Simulation summary

Task: estimate the CHGNet 0.3.0 (machine-learned potential) result for ordered CdSe₀.₂Te₀.₈ (space group I4/mmm, tetragonal) (at 4 gigapascals).
Answer: volume 26.4 A^3/atom

Q: What does GGA-PBE give for TaRuCN (space group Pmm2, orthorhombic) (at 4 gigapascals)?
A: The volume is 10.6 A^3/atom.

Q: What does LDA give for titanium tantalum silicide (Ti₃TaSi₄) (space group Pmmm, orthorhombic)?
A: The volume is 14.2 A^3/atom.

Task: estimate the GGA-PBE result for WMoCo2Al4 (space group Pmm2) (-1% biaxial strain in the (001) plane) (remark: not the ground state).
Answer: volume 13.8 A^3/atom

Task: estimate the SCAN result for α-quartz silica.
Answer: volume 12.5 A^3/atom
In the lab, it shows a volume of 12.56 Å³/atom (diffraction).

Task: estimate the GGA-PBEsol result for barium yttrium manganese oxide (BaYMn₂O₅) (space group P4/mmm, tetragonal) (uniaxial strain ε = +2.4% along [001]) (remark: not the ground state).
Answer: volume 12.5 A^3/atom
In the lab, unstrained BaYMn2O5 (P4/nmm) shows a volume of 13.08 Å³/atom (diffraction).

Q: What does WC give for ZnGe₄S₅ (space group I4/mmm, tetragonal)?
A: The volume is 19.0 A^3/atom.

Q: What does LDA give for ordered Cd₀.₃₇₅Zn₀.₆₂₅ (space group Pmm2, orthorhombic) (at 12 gigapascals)?
A: The volume is 14.7 A^3/atom.

Q: What does PET-OMat-S (machine-learned potential) give for tin silicide (Sn₅Si₆) (space group C2/c, monoclinic) (at 6 gigapascals)?
A: The volume is 20.5 A^3/atom.

Task: estimate the GGA-PBEsol result for ordered Si₀.₅Ge₀.₅ (space group P2₁/m, monoclinic) ((001) biaxial strain, ε = +2.4%).
Answer: volume 22.3 A^3/atom

Q: What does r²SCAN give for ruthenium germanide (RuGe₂) (space group Cmce, orthorhombic) ((001) biaxial strain, ε = -1%)?
A: The volume is 16.1 A^3/atom.

Q: What does CHGNet 0.3.0 (machine-learned potential) give for PbB₂GeO₆ (space group R-3, rhombohedral)?
A: The volume is 11.5 A^3/atom.

Task: estimate the SevenNet-l3i5 (machine-learned potential) result for barium copper selenide (Ba₂CuSe₃) (space group P-6, hexagonal).
Answer: volume 39.8 A^3/atom

Task: estimate the LDA result for potassium tin selenide (K₂Sn₂Se₅) (space group C2/c, monoclinic).
Answer: volume 28.2 A^3/atom

Q: What does GGA-PBEsol give for calcium zinc fluoride (CaZnF₄) (space group Cmmm, orthorhombic)?
A: The volume is 13.6 A^3/atom.
In the lab, CaZnF4 (I41/a) shows a volume of 13.00 Å³/atom (diffraction).

Task: estimate the MACE-MPA-0 (machine-learned potential) result for intermetallic RhPd (space group P4/mmm, tetragonal) (uniaxial strain ε = -3.6% along [110]).
Answer: volume 14.7 A^3/atom

Task: estimate the CHGNet 0.3.0 (machine-learned potential) result for niobium arsenide (NbAs) (space group I4₁md, tetragonal).
Answer: volume 17.9 A^3/atom
Measurements on NbAs (I41md) find a volume of 17.39 Å³/atom (diffraction).

Q: What does LDA give for Cd₃SeTe₂ (space group Imm2, orthorhombic)?
A: The volume is 31.2 A^3/atom.

Q: What does PET-OMAD-S (machine-learned potential) give for ordered Sn₀.₁₂₅Ge₀.₆₂₅Si₀.₂₅ (space group R3m, rhombohedral) ((0001) biaxial strain, ε = -0.75%)?
A: The volume is 23.1 A^3/atom.

Q: What does r²SCAN give for Mg2Cu (space group P6222)?
A: The volume is 17.7 A^3/atom.
As measured, Mg2Cu (Fddd) has a volume of 18.22 Å³/atom (diffraction).

Task: estimate the PET-OMat-S (machine-learned potential) result for hexagonal yttrium orthoaluminate ((11-20) biaxial strain, ε = +1.5%).
Answer: volume 12.2 A^3/atom
Experimentally, unstrained YAlO3 (P63/mmc) has a volume of 12.34 Å³/atom (diffraction).

Task: estimate the MACE-MPA-0 (machine-learned potential) result for bismuth molybdenum oxide (Bi₂MoO₆) (space group Cmce, orthorhombic) (at 4 gigapascals).
Answer: volume 13.6 A^3/atom
In experiments on Bi2MoO6 (Pca21) at ambient pressure, the volume is 13.64 Å³/atom (diffraction).

Task: estimate the PET-OMat-S (machine-learned potential) result for SnGeO4 (space group Pmn21) (-2.4% biaxial strain in the (001) plane).
Answer: volume 10.9 A^3/atom

Task: estimate the SevenNet-l3i5 (machine-learned potential) result for Al5P4As (space group Imm2).
Answer: volume 21.3 A^3/atom